First-principles data

## Mo$_{2}$CoB$_{2}$ [Immm, no. 71]
r²SCAN results
average volume per atom: 10.1 A^3/atom

## Al$_{2}$(CN$_{2}$)$_{3}$ [R$\bar{3}$c, no. 167]
r²SCAN+rVV10 results
average volume per atom: 10.5 A^3/atom

## Ag2BeSiS4 [Pc]
r²SCAN+rVV10 results
average volume per atom: 19.0 A^3/atom

## Pd$_{5}$Al$_{6}$ [Immm, no. 71]
r²SCAN results
average volume per atom: 14.9 A^3/atom

## LuHgIn [P6$_{3}$mc, no. 186]
PBEsol results
average volume per atom: 23.2 A^3/atom

## BeCdGe$_{2}$As$_{4}$ [I$\bar{4}$, no. 82]
HSE06 results
average volume per atom: 22.4 A^3/atom

## CaPt [Cmcm]
r²SCAN results
average volume per atom: 22.8 A^3/atom

## Mn4Sb2O9 [P-3c1]
r²SCAN results
average volume per atom: 11.7 A^3/atom

## orthorhombic ZnGeN2 [Pna21]
r²SCAN+rVV10 results
average volume per atom: 11.3 A^3/atom
experimental value: volume = 11.40 Å³/atom (diffraction)

## BaAu$_{2}$Cd$_{3}$ [C2/m, no. 12]
r²SCAN results
average volume per atom: 25.7 A^3/atom

## Mn3YBa2O7 [Pmmm, orthorhombic]
r²SCAN results
average volume per atom: 13.6 A^3/atom

## NaAlF$_{4}$ [Cmcm, no. 63]
r²SCAN results
average volume per atom: 11.8 A^3/atom
experimental value: volume = 11.84 Å³/atom (diffraction)

## CaFeO$_{2}$ [R$\bar{3}$m, no. 166]
r²SCAN+U results
average volume per atom: 11.7 A^3/atom
experimental value: CaFeO2 (P4/mmm): volume = 12.69 Å³/atom (diffraction)

## InAlO$_{3}$ [R$\bar{3}$, no. 148]
r²SCAN results
average volume per atom: 10.5 A^3/atom

## GaSnBi [I4mm, no. 107]
r²SCAN+rVV10 results
average volume per atom: 25.3 A^3/atom

## TiIn [P4/mmm]
r²SCAN results
average volume per atom: 19.4 A^3/atom

## MgGa2SnAs4 [I-42m]
r²SCAN+rVV10 results
average volume per atom: 24.8 A^3/atom

## ordered SrTe$_{0.25}$Se$_{0.75}$ [R3m, no. 160]
r²SCAN+rVV10 results
average volume per atom: 43.2 A^3/atom

## MgCdTe2 [P-4m2]
HSEsol results
average volume per atom: 33.6 A^3/atom

## CaGeO$_{3}$ [R$\bar{3}$m, no. 166]
HSE06 results
average volume per atom: 11.3 A^3/atom
experimental value: CaGeO3 (Pnma): volume = 10.32 Å³/atom (diffraction)

## Sc$_{2}$Sn$_{5}$ [Pmmn, no. 59]
PBEsol results
average volume per atom: 23.4 A^3/atom

## CaCN$_{2}$ [R$\bar{3}$m, no. 166]
HSE06 results
average volume per atom: 14.6 A^3/atom
experimental value: volume = 14.54 Å³/atom (diffraction)

## β-YSF
r²SCAN+rVV10 results
average volume per atom: 19.6 A^3/atom
experimental value: volume = 19.88 Å³/atom (diffraction)

## AlTa$_{4}$Te$_{8}$ [F$\bar{4}$3m, no. 216]
r²SCAN results
average volume per atom: 27.1 A^3/atom